Simulation summary

compound & symmetry & system & functional & remark & result & observed \\
\hline
SnBiF5 & C2/c & - & PBEsol & - & Debye characteristic temperature from elastic data 171.0 K & - \\
Pb4CdSe5 & R-3m & - & r2SCAN & doubtful & conduction-band effective mass 0.16 m0 & - \\
CaPt$_{3}$B & P4mm & - & PET-OMAD-S (machine-learned potential) & - & ΔH$_{f}$ -0.70 eV per atom & - \\
Al3BN4 & R3m & - & r2SCAN & - & volume 9.3 Å³/atom & - \\
Mn$_{2}$AlB$_{2}$ MAB phase & - & +2% (001) biaxial strain & r2SCAN+rVV10 & - & DOS near E$_{F}$ (about ±0.2 eV) 0.346 states/eV per atom; spin polarization P close to the Fermi level 41.58 %; largest single-site spin moment (m$_{max}$) 0.584 μB & unstrained Mn2AlB2 (Cmmm): ordered moment 0.71 μB (for Mn, 1.6 K, neutron powder diffraction) \\
CGe2Si5 & P3m1 & - & PBEsol & - & volume 18.3 Å³/atom & - \\
TaCu$_{3}$ & P4/mmm & - & PET-OMat-S (machine-learned potential) & doubtful & Γ-point frequency of the computational cell's topmost phonon branch 151.3 cm^-1 & - \\
Os & P6$_{3}$/mmc & - & PBEsol & doubtful & DOS near E$_{F}$ (about ±0.4 eV) 0.569 states/eV per atom & - \\